Simulation summary

## Zr$_6$CuSn (Pm$\bar{3}$, no. 200)
DFT (r2SCAN) results
ν$_{VRH}$: 0.271
speed of sound (longitudinal, polycrystalline): 5.021 km s⁻¹
polycrystalline transverse sound velocity: 2.816 km s⁻¹
Debye temperature (elastic): 337.0 K

## half-Heusler TiNiPb
DFT (LDA) results
ν$_{VRH}$: 0.303
speed of sound (longitudinal, polycrystalline): 4.849 km s⁻¹
polycrystalline transverse sound velocity: 2.577 km s⁻¹
Debye temperature (elastic): 331.4 K

## GeS (P2$_1$/m, no. 11)
r2SCAN+rVV10 results
remark: doubtful: two programs disagree under rev-vdW-DF2
ν$_{VRH}$: 0.170

## Ba$_6$SnO$_8$ (Fm$\bar{3}$m, no. 225)
DFT (r2SCAN) results
ν$_{VRH}$: 0.293
speed of sound (longitudinal, polycrystalline): 4.784 km s⁻¹
polycrystalline transverse sound velocity: 2.590 km s⁻¹
Debye temperature (elastic): 312.6 K

## NiCdC6N6 (Fm-3m)
SG4 results
ν$_{VRH}$: 0.393

## Rh$_7$Au (Fm$\bar{3}$m, no. 225)
hybrid DFT (HSE06) results
ν$_{VRH}$: 0.301
speed of sound (longitudinal, polycrystalline): 5.616 km s⁻¹
polycrystalline transverse sound velocity: 2.997 km s⁻¹
Debye temperature (elastic): 413.8 K

## WMn$_4$Al (F$\bar{4}$3m, no. 216)
hybrid DFT (HSE06) results
remark: doubtful
ν$_{VRH}$: 0.234
speed of sound (longitudinal, polycrystalline): 4.813 km s⁻¹
polycrystalline transverse sound velocity: 2.835 km s⁻¹
Debye temperature (elastic): 370.1 K

## Ga$_2$InAs$_2$Sb (P3m1, no. 156)
GAM results
ν$_{VRH}$: 0.220
H$_V$ (empirical estimate): 4.283 GPa
speed of sound (longitudinal, polycrystalline): 3.982 km s⁻¹
polycrystalline transverse sound velocity: 2.386 km s⁻¹
Debye temperature (elastic): 255.2 K

## NbMnRuGa (F-43m)
DFT-PBEsol results
ν$_{VRH}$: 0.316
speed of sound (longitudinal, polycrystalline): 6.139 km s⁻¹
polycrystalline transverse sound velocity: 3.185 km s⁻¹
Debye temperature (elastic): 443.1 K

## Be$_3$CdS$_4$ (P$\bar{4}$3m, no. 215)
DFT-PBEsol results
ν$_{VRH}$: 0.294
speed of sound (longitudinal, polycrystalline): 6.470 km s⁻¹
polycrystalline transverse sound velocity: 3.496 km s⁻¹
Debye temperature (elastic): 455.4 K

## Cr3Mo5 (Im-3m)
DFT-PBEsol results
ν$_{VRH}$: 0.311
speed of sound (longitudinal, polycrystalline): 6.759 km s⁻¹
polycrystalline transverse sound velocity: 3.538 km s⁻¹
Debye temperature (elastic): 490.6 K

## Hf$_4$Se (Pm$\bar{3}$m, no. 221)
DFT (r2SCAN) results
ν$_{VRH}$: 0.286
speed of sound (longitudinal, polycrystalline): 4.276 km s⁻¹
polycrystalline transverse sound velocity: 2.339 km s⁻¹
Debye temperature (elastic): 271.2 K

## CaY$_2$O$_4$ (Fd$\bar{3}$m, no. 227)
DFT (r2SCAN) results
ν$_{VRH}$: 0.319
speed of sound (longitudinal, polycrystalline): 6.638 km s⁻¹
polycrystalline transverse sound velocity: 3.421 km s⁻¹
Debye temperature (elastic): 454.5 K

## TiTe2 (Pa-3)
r2SCAN+D3(BJ) results
ν$_{VRH}$: 0.250
speed of sound (longitudinal, polycrystalline): 4.124 km s⁻¹
polycrystalline transverse sound velocity: 2.381 km s⁻¹
Debye temperature (elastic): 262.2 K

## Mn$_4$PdPtNi$_4$ (P4/m, no. 83)
DFT-PBEsol results
ν$_{VRH}$: 0.324
speed of sound (longitudinal, polycrystalline): 5.326 km s⁻¹
polycrystalline transverse sound velocity: 2.716 km s⁻¹
Debye temperature (elastic): 392.1 K

## SrB$_6$ (Pm$\bar{3}$m, no. 221)
hybrid DFT (HSE06) results
ν$_{VRH}$: 0.194
speed of sound (longitudinal, polycrystalline): 9.494 km s⁻¹
polycrystalline transverse sound velocity: 5.849 km s⁻¹
Debye temperature (elastic): 878.6 K
observed: Debye temperature = 889 K

## NaBaHgSb (F-43m)
DFT (r2SCAN) results
ν$_{VRH}$: 0.331
speed of sound (longitudinal, polycrystalline): 2.603 km s⁻¹
polycrystalline transverse sound velocity: 1.310 km s⁻¹
Debye temperature (elastic): 136.8 K

## Kr (Fm-3m)
vdW-DF3-opt1 results
ν$_{VRH}$: 0.264

## TaPd$_{12}$ (Im$\bar{3}$, no. 204)
DFT-PBEsol results
ν$_{VRH}$: 0.380
speed of sound (longitudinal, polycrystalline): 4.557 km s⁻¹
polycrystalline transverse sound velocity: 2.004 km s⁻¹
Debye temperature (elastic): 271.6 K

## TiPtPb (F$\bar{4}$3m, no. 216)
DFT-PBEsol results
ν$_{VRH}$: 0.347
speed of sound (longitudinal, polycrystalline): 4.032 km s⁻¹
polycrystalline transverse sound velocity: 1.950 km s⁻¹
Debye temperature (elastic): 238.7 K

## pyrite-type RuS2 (Pa-3)
rev-vdW-DF2 results
ν$_{VRH}$: 0.219
speed of sound (longitudinal, polycrystalline): 7.501 km s⁻¹
polycrystalline transverse sound velocity: 4.502 km s⁻¹
Debye temperature (elastic): 602.8 K

## MgHf$_3$C (Pm$\bar{3}$m, no. 221)
DFT-PBEsol results
ν$_{VRH}$: 0.217
speed of sound (longitudinal, polycrystalline): 5.105 km s⁻¹
polycrystalline transverse sound velocity: 3.070 km s⁻¹
Debye temperature (elastic): 385.0 K

## Sr$_3$Al (P4/mmm, no. 123)
HSE12s results
remark: doubtful
ν$_{VRH}$: 0.221

## MgSn$_3$N$_4$ (Pm$\bar{3}$m, no. 221)
DFT-PBEsol results
ν$_{VRH}$: 0.259
speed of sound (longitudinal, polycrystalline): 6.355 km s⁻¹
polycrystalline transverse sound velocity: 3.624 km s⁻¹
Debye temperature (elastic): 514.1 K

## Ti3NbN (Pm-3m), on the lattice of Hf3NbN
DFT (r2SCAN) results
ν$_{VRH}$: 0.249
speed of sound (longitudinal, polycrystalline): 5.478 km s⁻¹
polycrystalline transverse sound velocity: 3.167 km s⁻¹
Debye temperature (elastic): 403.4 K

## CaPbCu$_4$O$_6$ (P2$_1$/m, no. 11)
DFT-PBEsol results
ν$_{VRH}$: 0.348
speed of sound (longitudinal, polycrystalline): 3.943 km s⁻¹
polycrystalline transverse sound velocity: 1.902 km s⁻¹
Debye temperature (elastic): 270.5 K

## Sr2UZnO6 (Fm-3m)
DFT (r2SCAN) results
ν$_{VRH}$: 0.327
speed of sound (longitudinal, polycrystalline): 5.387 km s⁻¹
polycrystalline transverse sound velocity: 2.733 km s⁻¹
Debye temperature (elastic): 378.4 K

## Ni$_3$Ag (Pmm2, no. 25)
DFT-PBEsol results
ν$_{VRH}$: 0.358
speed of sound (longitudinal, polycrystalline): 5.155 km s⁻¹
polycrystalline transverse sound velocity: 2.427 km s⁻¹
Debye temperature (elastic): 354.8 K

## NbN (Fm$\bar{3}$m, no. 225), using the HfN cell parameters
hybrid DFT (HSE06) results
ν$_{VRH}$: 0.293
speed of sound (longitudinal, polycrystalline): 6.888 km s⁻¹
polycrystalline transverse sound velocity: 3.724 km s⁻¹
Debye temperature (elastic): 547.4 K
observed: unstrained NbN (Fm-3m): Poisson's ratio = 0.26 (sound velocity), Debye temperature = 363 K (calorimetric, heat capacity); unstrained NbN (hexagonal epsilon-NbN, P63/mmc): longitudinal speed of sound = 8.77 km/s (ceramic, 300 K, ultrasonic interferometry), transverse speed of sound = 4.91 km/s (ceramic, 300 K, ultrasonic interferometry)

## PdP$_2$ (Pa$\bar{3}$, no. 205)
DFT (r2SCAN) results
ν$_{VRH}$: 0.232
speed of sound (longitudinal, polycrystalline): 6.970 km s⁻¹
polycrystalline transverse sound velocity: 4.117 km s⁻¹
Debye temperature (elastic): 542.0 K

## LiMgPtBi (F-43m), on the lattice of LiMgPtSb
DFT (r2SCAN) results
ν$_{VRH}$: 0.389
speed of sound (longitudinal, polycrystalline): 3.801 km s⁻¹
polycrystalline transverse sound velocity: 1.621 km s⁻¹
Debye temperature (elastic): 212.1 K

## MgTiNi$_4$ (F$\bar{4}$3m, no. 216), using the MgZrNi$_4$ cell parameters
DFT-PBEsol results
ν$_{VRH}$: 0.281
speed of sound (longitudinal, polycrystalline): 5.865 km s⁻¹
polycrystalline transverse sound velocity: 3.236 km s⁻¹
Debye temperature (elastic): 457.1 K